Crystal & Symmetry & Case & Method & Result & lab value \\
\hline
Ga2Al2BN5 & No. 44 & - & r²SCAN & computed electronic band gap 3.6 eV & - \\
MgZnSe2 & No. 115 & +0.75% biaxial strain in the (001) plane & GGA-PBEsol & mean atomic volume 24 A^3/atom & - \\
Cu3AsTe4 & I-42m & -1% uniaxial strain along [100] & DFT-LDA & computed electronic band gap 0.0 eV & - \\
Ir7Ga & No. 225 & - & PET-OMat-S (machine-learned potential) & heat of formation -0.1 eV/atom & - \\
Hg3Te2Cl2 & No. 199 & - & HSE & mean atomic volume 31 A^3/atom & volume = 29.01 Å³/atom (diffraction) \\
Hf2Pt2GaSb & No. 122 & - & PET-OMAD-S (machine-learned potential) & compression modulus 147 GPa & - \\
LaNaOSe & No. 129 & - & r2SCAN+D3(BJ)-ATM & heat of formation -2.6 eV/atom & - \\
MgHg2Zn3Te6 & No. 156 & -1.2% uniaxial strain along [0001] & GGA-PBEsol & energy relative to the unstrained structure 0.953 meV atom⁻¹; tension-positive uniaxial stress -0.820 GPa & - \\
Hf3TiC4 & No. 139 & - & GGA-PBEsol & density of states within about 0.2 eV of the Fermi energy 0.142 states/eV per atom; VRH shear modulus G 186.3 GPa; aggregate Young's modulus Y (VRH) 447.5 GPa; elastic stiffness c11 534.0 GPa; elastic stiffness c12 106.4 GPa; elastic stiffness c13 107.5 GPa & - \\
NbRuSi & No. 187 & - & PET-OMAD-S (machine-learned potential) & VRH shear modulus G 83.50 GPa; aggregate Young's modulus Y (VRH) 223.3 GPa; elastic stiffness c11 389.2 GPa; elastic stiffness c12 229.4 GPa; elastic stiffness c13 114.9 GPa; elastic stiffness c33 375.3 GPa & - \\
Nb2V2C3 & No. 160 & - & r²SCAN & mean atomic volume 11 A^3/atom & - \\
Cs3RbTeHI & No. 107 & - & PET-MAD-S 1.6+D3(BJ) (machine-learned potential) & compression modulus 12 GPa & - \\
Zr2CuGe & No. 123 & - & r2SCAN+SOC & computed electronic band gap 0.0 eV & - \\
BiSbO3 & No. 33 & - & r²SCAN & mean high-frequency relative permittivity 4.938; n_avg (long-wavelength limit, mean over directions) 2.222 & - \\
Cs4AuCuAs2 & No. 12 & +1.5% uniaxial strain along [100], other dimensions held & PET-MAD-S 1.6 (machine-learned potential) & energy relative to the unstrained structure 0.781 meV atom⁻¹; tension-positive uniaxial stress 0.449 GPa & - \\
Ti8Fe2ZnCd & No. 139 & +1.5% uniaxial strain along [001] & r2SCAN+rVV10 & mean atomic volume 16 A^3/atom & - \\